[PBEsol] Nb5Cu (space group #123): volume per atom = 16.6 Å³ per atom
[r2SCAN] RbScO2 (space group R-3m): volume per atom = 14.7 Å³ per atom; vs experimental value: RbScO2 (P63/mmc): volume = 14.63 Å³/atom (diffraction)